DFT results

[rVV10] C13H9BrN2O2Te (space group P2_1/c, monoclinic) (remark: doubtful: the result may have an error that comes from the set-up or the analysis): mean electron mass = 4.81 m_e
[LDA] V2MoGe2 (space group P4/mbm), +2% biaxial strain in the (110) plane: density of states within about 0.2 eV of the Fermi level = 0.951 states/eV per atom
[DSH] gallium(II) sulfide (space group Cmcm, orthorhombic): computed smallest direct gap = 3.081 eV; vs experimental value: GaS (P63/mmc): smallest direct gap = 2.92 eV (modulated reflectance at room temperature)
[LDA] ScIrCo2 (space group P4/mmm, tetragonal): volume = 12.5 Å³/atom
[HSE06+D3] C12H12As2S2 (space group P-1, triclinic), under an applied pressure of 3 GPa: computed smallest direct gap = 2.413 eV, hole mass (harmonic mean over directions) = 0.966 m_e
[r2SCAN+SOC] V2Pt6B (space group Fm-3m, cubic): density of states within about 0.2 eV of the Fermi level = 0.888 states/eV per atom, largest spin moment on one atom = 2.257 μB, largest orbital moment on one atom, in size = 0.095 μB
[rVV10] Ta2SnS6 (space group C2/m, monoclinic): density of states within about 0.4 eV of the Fermi level = 0.151 states/eV per atom
[GW (G0W0 from r2SCAN)] SnTeS4 (space group P-1, triclinic), (100)-plane biaxial strain: -0.5%: computed smallest direct gap = 1.501 eV
[rVV10] C6F8O4 (space group P-1, triclinic), uniaxially strained by -3% along [100] (remark: doubtful): hole mass (harmonic mean over directions) = 7.800 m_e
[optB88-vdW] PtNi7 (space group P-6m2, hexagonal), (0001)-plane biaxial strain: +2.4%: density of states within about 0.2 eV of the Fermi level = 2.008 states/eV per atom, spin polarisation near the Fermi level = -80.87 %, largest spin moment on one atom = 0.676 μB
[r²SCAN] Pb3SnSe4 (space group C2/m, monoclinic), under an applied pressure of 1 GPa: volume = 28.4 Å³/atom
[HSE] Ba6FeCoC8 (space group P-1) (remark: doubtful): volume = 21.6 Å³/atom
[r2SCAN+SOC] MgCd2Sc6Ga3 (space group C2/m, monoclinic): density of states within about 0.4 eV of the Fermi level = 0.651 states/eV per atom
[r2SCAN+rVV10] SiBi4Te7 (space group P-3m1, trigonal), under an applied pressure of 2 GPa: volume = 31.5 Å³/atom
[rMGGAC] La2Rh4FeBi3 (space group P-4m2) (remark: not the ground state): density of states within about 0.2 eV of the Fermi level = 0.682 states/eV per atom, spin polarisation near the Fermi level = -13.09 %, largest spin moment on one atom = 3.282 μB
[r2SCAN+D3(BJ)] As2SSe2 (space group R-3m), -1.2% uniaxial strain along [11-20]: mean electron mass = 0.16 m_e
[LDA] Au6Pd2Sn3Sb (space group Pmm2, orthorhombic) (remark: doubtful: it includes the strain energy of another functional's geometry): energy of formation = 0.05 eV/atom
[r²SCAN] Cu3Au-type Ni3Sn, (001)-plane biaxial strain: +1%: mean Fermi velocity = 1.524 10⁵ m/s, energy relative to the unstrained cell = 1.795 meV/atom, mean in-plane stress, positive in tension = 2.417 GPa
[GGA-PBEsol] NaCl-type gallium(III) phosphide: density of states within about 0.2 eV of the Fermi level = 0.522 states/eV per atom, mean Fermi velocity = 8.331 10⁵ m/s
[r²SCAN] Cs2Tl3I2Br3 (space group C2/m, monoclinic): volume = 45.0 Å³/atom
[r²SCAN] CsMnVF6 (space group P-31c, trigonal): largest spin moment on one atom = 4.602 μB, energy relative to the P312 order = -0.121 meV/atom
[mBEEF] Ru6Al5Si (space group Cmmm, orthorhombic) (remark: doubtful: it includes the strain energy of another functional's geometry): energy of formation = -0.83 eV/atom
[optPBE-vdW] MgMn2NbO6 (space group P1, triclinic): energy of formation = -2.42 eV/atom
[rev-vdW-DF2] InGa7Te3Se5 (space group P3m1, trigonal), (0001)-plane biaxial strain: -3%: energy relative to the unstrained cell = 15.43 meV/atom, mean in-plane stress, positive in tension = -3.066 GPa
[r2SCAN+SOC] Au8Ag3 (space group C2/m), +1.5% biaxial strain in the (001) plane (remark: doubtful: the k-mesh, or the interpolation on it, may be too coarse): density of states within about 0.4 eV of the Fermi level = 0.264 states/eV per atom
[PBEsol+DMFT] Co5In2Ni (space group R3m, rhombohedral), (10-10)-plane biaxial strain: +2%: largest lasting moment of a d shell in the paramagnet = 1.232 μB, largest instantaneous moment of a d shell = 1.762 μB, mass enhancement of the quasiparticles = 2.912
[r2SCANh] Zn6S2Te3Se (space group P1, triclinic), under an applied pressure of 1 GPa: computed band gap = 2.29 eV
[HSE] Hg3PI3 (space group Pm, monoclinic), with the lattice vectors of Hg3AsI3: computed smallest direct gap = 1.321 eV, hole mass (harmonic mean over directions) = 0.472 m_e
[rVV10] C3H3FN2O3 (space group P2_1/m, monoclinic): energy of formation = -0.27 eV/atom
[r²SCAN] MnPt (space group Amm2) (remark: not the ground state): density = 13.60 g/cm³, mean distance to the nearest neighbour = 2.664 Å, lattice constant a = 4.535 Å, lattice constant b = 8.326 Å, lattice constant c = 4.850 Å, mean distance from the Mn site to its 12 nearest neighbours = 2.792 Å
[GGA-PBEsol] Y6Ag4AlGa (space group C2/m, monoclinic): volume = 22.9 Å³/atom
[LDA] C2ZnN2Se2 (space group P2_1/c, monoclinic) (remark: doubtful: it includes the strain energy of another functional's geometry): energy of formation = 0.29 eV/atom